Calculations on SnPbSi4C2Ge4 (space group Cm) with PET-OMat-S (machine-learned potential) yield a volume of 20 Å³/atom.
With GGA-PBEsol, we obtain for ZnCdNi4O8 (space group F-43m) a volume of 10 Å³/atom.
Calculations on Co2Br5Cl (space group Amm2) with rev-vdW-DF2 yield a volume of 25 Å³/atom.
Calculations on chalcopyrite CuInSe2 (space group I-42d) with MACE-MPA-0 (machine-learned potential) yield a volume of 25 Å³/atom. As measured, it has a volume of 24.24 Å³/atom (diffraction).
With GGA-PBEsol, we obtain for Rb2KAuO (space group P4/mmm) a volume of 31 Å³/atom.
With PBE+D3(BJ), we obtain for Sn7Ge (space group P-43m) a volume of 34 Å³/atom.
With SevenNet-0+D3(BJ) (machine-learned potential), we obtain for TlGaSSe (space group P3m1) a volume of 25 Å³/atom.
With PET-MAD-S 1.6 (machine-learned potential), we obtain for YSc5N6 (space group Cmmm) a volume of 12 Å³/atom.
With SevenNet-0 (machine-learned potential), we obtain for YFeNi4 (space group P-6m2) a volume of 14 Å³/atom.
With GGA-PBE, we obtain for Zr3TiO8 (space group P-43m) a volume of 11 Å³/atom.
With GGA-PBEsol, we obtain for CdZnS2 (space group P-4m2) a volume of 22 Å³/atom.
Calculations on AlIn2GaP4 (space group Pm) with GGA-PBEsol yield a volume of 23 Å³/atom.